According to r²SCAN+rVV10, Mg<sub>4</sub>ZrAg (space group #123) has a density of states within about 0.2 eV of the Fermi level of 0.497 states/eV per atom.
According to optB88-vdW, ZrPt2S2Te4 (space group P3m1) has a density of states within about 0.2 eV of the Fermi level of 0.481 states/eV per atom.
At the revTPSS level, Bi2Ir (space group Fm-3m) shows a density of states within about 0.2 eV of the Fermi level of 0.534 states/eV per atom and a mean Fermi velocity of 7.560 10⁵ m/s.
According to DFT (PBEsol), CaRhNiSi2 (space group I-4m2) (+2.4% uniaxial strain along [110]) has a density of states within about 0.2 eV of the Fermi level of 0.580 states/eV per atom, an energy relative to the unstrained cell of 3.719 meV/atom and a uniaxial stress, positive in tension of 2.865 GPa.
At the hybrid DFT (HSE06) level, CaAu<sub>4</sub>ZnIn (space group #119) shows a density of states within about 0.2 eV of the Fermi level of 0.327 states/eV per atom, a shear modulus (Hill average) of 19.71 GPa, a Young's modulus (Hill average) of 55.24 GPa, an elastic constant C11 of 127.3 GPa, an elastic constant C12 of 92.58 GPa and an elastic constant C13 of 60.79 GPa.
According to WC, V<sub>2</sub>MoFe (space group #216) has a density of states within about 0.2 eV of the Fermi level of 0.966 states/eV per atom, a mean Fermi velocity of 2.583 10⁵ m/s, a spin polarisation near the Fermi level of 38.08 % and a largest spin moment on one atom of 0.947 μB.
According to r²SCAN+rVV10, Mo<sub>2</sub>ReSSe<sub>5</sub> (space group #8) (-2.4% biaxial strain in the (001) plane) has a density of states within about 0.2 eV of the Fermi level of 0.412 states/eV per atom, an energy relative to the unstrained cell of 11.84 meV/atom and a mean in-plane stress, positive in tension of -4.219 GPa.
According to HSEsol, TiSnS<sub>3</sub>Se (space group #6) (at 4 GPa) has a density of states within about 0.2 eV of the Fermi level of 0.121 states/eV per atom.
At the OFR2 level, NbMo<sub>2</sub> (space group #67) shows a density of states within about 0.2 eV of the Fermi level of 0.590 states/eV per atom.
At the DFT (r2SCAN) level, VIr<sub>2</sub>Zn (space group #123) (-1% biaxial strain in the (001) plane) shows a density of states within about 0.2 eV of the Fermi level of 0.725 states/eV per atom, a mean Fermi velocity of 5.114 10⁵ m/s, an energy relative to the unstrained cell of 2.569 meV/atom and a mean in-plane stress, positive in tension of -2.861 GPa.
According to mBEEF, HfZr<sub>3</sub>Zn<sub>2</sub> (space group #99) (on the lattice of HfZr3Cu2) has a density of states within about 0.2 eV of the Fermi level of 0.943 states/eV per atom.
At the hybrid DFT (HSE06) level, SrTiPt2In (space group I-4m2) (on the lattice of SrTiPt2Al) shows a density of states within about 0.2 eV of the Fermi level of 0.715 states/eV per atom.
According to DFT (PBEsol), RhRuAl<sub>2</sub> (space group #225) (on the lattice of RhCoAl2) has a density of states within about 0.2 eV of the Fermi level of 0.267 states/eV per atom and a mean Fermi velocity of 8.462 10⁵ m/s.
According to HSE06+D3(BJ), ZrHfSe2Te2 (space group P2/m) has a density of states within about 0.2 eV of the Fermi level of 0.080 states/eV per atom, a shear modulus (Hill average) of 29.03 GPa, a Young's modulus (Hill average) of 69.24 GPa and a Poisson's ratio (Hill average) of 0.193.
At the DFT (PBEsol) level, CsCl-type PdIn shows a density of states within about 0.2 eV of the Fermi level of 0.347 states/eV per atom and a mean Fermi velocity of 10.01 10⁵ m/s.
According to rVV10, Ni<sub>8</sub>SnGe (space group #12) (on the lattice of Pd8SnGe) has a density of states within about 0.2 eV of the Fermi level of 1.687 states/eV per atom, a spin polarisation near the Fermi level of -38.87 % and a largest spin moment on one atom of 0.298 μB.
According to PBEsol+SOC, Nb<sub>3</sub>Pd (space group #223) has a density of states within about 0.2 eV of the Fermi level of 1.204 states/eV per atom.
According to PBEsol+SOC, HfAu<sub>4</sub> (space group #87) has a density of states within about 0.2 eV of the Fermi level of 0.261 states/eV per atom.
At the DFT (PBEsol) level, Ti<sub>3</sub>MoRu<sub>4</sub> (space group #47) shows a density of states within about 0.2 eV of the Fermi level of 0.834 states/eV per atom, a shear modulus (Hill average) of 91.60 GPa, a Young's modulus (Hill average) of 244.8 GPa, a Poisson's ratio (Hill average) of 0.336, a longitudinal speed of sound in a polycrystal of 6.288 km/s and a transverse speed of sound in a polycrystal of 3.123 km/s.
According to DFT (PBEsol), Ti<sub>2</sub>InN (space group #166) (on the lattice of Hf2InN) has a density of states within about 0.2 eV of the Fermi level of 0.635 states/eV per atom and a mean Fermi velocity of 2.796 10⁵ m/s.
According to hybrid DFT (HSE06), MgYPdAu (space group #216) has a density of states within about 0.2 eV of the Fermi level of 0.543 states/eV per atom and a mean Fermi velocity of 7.695 10⁵ m/s.
At the AM05 level, PbGe<sub>2</sub> (space group #164) shows a density of states within about 0.2 eV of the Fermi level of 0.153 states/eV per atom.
At the HISS level, CoAl<sub>2</sub> (space group #225) shows a density of states within about 0.2 eV of the Fermi level of 0.458 states/eV per atom, a mean Fermi velocity of 8.111 10⁵ m/s, a shear modulus (Hill average) of 52.93 GPa, a Young's modulus (Hill average) of 140.3 GPa, an elastic constant C11 of 217.2 GPa and an elastic constant C12 of 92.85 GPa.
At the mBEEF level, V<sub>4</sub>GeSn<sub>3</sub> (space group #215) (remark: not the ground state) shows a density of states within about 0.2 eV of the Fermi level of 1.344 states/eV per atom, a spin polarisation near the Fermi level of -18.41 % and a largest spin moment on one atom of 2.654 μB.
At the DFT (r2SCAN) level, AlGa3N3As (space group Cm) shows a density of states within about 0.2 eV of the Fermi level of 0.062 states/eV per atom.
According to hybrid DFT (HSE06), ZrS (space group P4/nmm) has a density of states within about 0.2 eV of the Fermi level of 0.506 states/eV per atom.
As measured, unstrained MnPd2In (Fm-3m) has an ordered moment of 4.3 μB (for Mn, by neutron diffraction). According to DFT (PBEsol), L21 MnPd<sub>2</sub>In (-1.5% biaxial strain in the (001) plane) has a density of states within about 0.2 eV of the Fermi level of 0.488 states/eV per atom, a mean Fermi velocity of 6.765 10⁵ m/s, a spin polarisation near the Fermi level of -23.66 %, a largest spin moment on one atom of 3.959 μB, an energy relative to the unstrained cell of 0.576 meV/atom and a mean in-plane stress, positive in tension of -0.139 GPa.
At the DFT (r2SCAN) level, YPtAuAg (space group #119) (+1% uniaxial strain along [001], other dimensions held) shows a density of states within about 0.2 eV of the Fermi level of 0.467 states/eV per atom, a mean Fermi velocity of 5.132 10⁵ m/s, an energy relative to the unstrained cell of 0.976 meV/atom and a uniaxial stress, positive in tension of 1.802 GPa.
According to DFT (r2SCAN), W<sub>2</sub>V<sub>3</sub>C<sub>5</sub> (space group #187) has a density of states within about 0.2 eV of the Fermi level of 0.679 states/eV per atom.
According to DFT (r2SCAN), cadmium selenide (CdSe) (space group #225) (-2.4% biaxial strain in the (110) plane) has a density of states within about 0.2 eV of the Fermi level of 0.154 states/eV per atom, a mean Fermi velocity of 3.235 10⁵ m/s, an energy relative to the unstrained cell of 10.42 meV/atom and a mean in-plane stress, positive in tension of -3.095 GPa.
At the DFT-LDA level, TaNbVN<sub>3</sub> (space group #8) shows a density of states within about 0.2 eV of the Fermi level of 0.148 states/eV per atom.
At the r²SCAN+rVV10+SOC level, IrAg<sub>2</sub>CuAl<sub>4</sub> (space group #156) (+1.6% uniaxial strain along [11-20], other dimensions held) shows a density of states within about 0.2 eV of the Fermi level of 0.231 states/eV per atom.